Simulation summary

compound; space group; system; theory; remark; result; lab value
AgSe2O5; P-1, triclinic; neutral O vacancy (site 5 of 5), supercell size: 32 atoms; HSE06+D3(BJ); doubtful: the cells may be in different spin or electronic states, so their differences needn't come from the stated change; "calculated maximum gap around the Fermi energy 1.228 eV; calculated HOMO-LUMO gap 0.912 eV"; -
LuAlO3 (LuAP); Imma, orthorhombic; neutral Lu vacancy, supercell size: 40 atoms; DSH; -; "calculated maximum gap around the Fermi energy 3.874 eV; calculated HOMO-LUMO gap 1.412 eV; net spin magnetization integrated over the cell 3 μ_B; largest local magnetic moment (spin contribution) 0.827 μ_B"; -
CaPtF6 (calcium hexafluoroplatinate); R-3, rhombohedral; Cd-for-Ca substitution, 1/4 substitution; HSE06 hybrid DFT; -; "calculated maximum gap around the Fermi energy 4.286 eV; calculated HOMO-LUMO gap 4.286 eV"; -
eulytite (bismuth orthosilicate); -; Cu-for-Si substitution, 1/6 substitution; r2SCAN+rVV10; -; "calculated maximum gap around the Fermi energy 3.290 eV; calculated HOMO-LUMO gap 0.000 eV"; undoped Bi4Si3O12 (I-43d): optical gap 4.35 eV (single crystal, transmission cut-off wavelength)
MgCdSTe; I2_12_12_1, orthorhombic; -; CAM-B3LYP; -; "calculated maximum gap around the Fermi energy 4.691 eV; calculated HOMO-LUMO gap 4.691 eV"; -
SrCa2As2; P-3m1, trigonal; -; r2SCAN0; -; "calculated maximum gap around the Fermi energy 3.079 eV; calculated HOMO-LUMO gap 3.079 eV"; -
MgO (magnesium oxide); -; Re-for-Mg substitution, 1/27 substitution; r2SCAN+D3(BJ)-ATM; -; "calculated maximum gap around the Fermi energy 3.408 eV; calculated HOMO-LUMO gap 0.000 eV"; undoped MgO (rock-salt, Fm-3m): band gap 7.8 eV (approximate)
In4Ga4Se5Te3; Pm; As substituting for Te (site 3 of 3), 1 in 6; HSE06+D3(BJ); -; "calculated maximum gap around the Fermi energy 0.833 eV; calculated HOMO-LUMO gap 0.000 eV"; -
KVS2O8; R-3, rhombohedral; neutral S self-interstitial, supercell size: 36 atoms; r2SCANh; doubtful; calculated maximum gap around the Fermi energy 1.280 eV; -
Ga2BP3; P3m1, trigonal; neutral P vacancy (next to 1 B), supercell size: 24 atoms; HSE06 hybrid DFT; -; "calculated maximum gap around the Fermi energy 0.508 eV; calculated HOMO-LUMO gap 0.000 eV"; -
Zn8SeTe7; P3m1; Al substituting for Zn (site 5 of 8), 1 in 24; HSE06 hybrid DFT; doubtful: the k-mesh, or the interpolation on it, may be too coarse; calculated maximum gap around the Fermi energy 1.287 eV; -
Li2PtH6 (lithium hexahydridoplatinate(IV)); Fm-3m, cubic; Bi-for-Pt substitution, 1/8 substitution; HSE06 hybrid DFT; -; "calculated maximum gap around the Fermi energy 1.580 eV; calculated HOMO-LUMO gap 0.000 eV"; -
Mg3BN3; P63/mmc; As substituting for B, 1 in 8; DFT (PBEsol); -; "calculated maximum gap around the Fermi energy 0.857 eV; calculated HOMO-LUMO gap 0.857 eV"; -
BiInO3 (bismuth indate); Pnma, orthorhombic; Tl-for-In substitution, 1/8 substitution; r2SCAN+D3(BJ); -; "calculated maximum gap around the Fermi energy 2.526 eV; calculated HOMO-LUMO gap 2.526 eV"; -
Zn2SiO5; Imm2, orthorhombic; B-for-Si substitution, 1/4 substitution; DFT-LDA; -; "calculated maximum gap around the Fermi energy 2.617 eV; calculated HOMO-LUMO gap 0.000 eV"; -
Zr2TiSe6; -; neutral Se-on-Ti antisite in a sheet, supercell size: 36 atoms; HSE06 hybrid DFT; -; "calculated maximum gap around the Fermi energy 1.139 eV; calculated HOMO-LUMO gap 1.139 eV"; -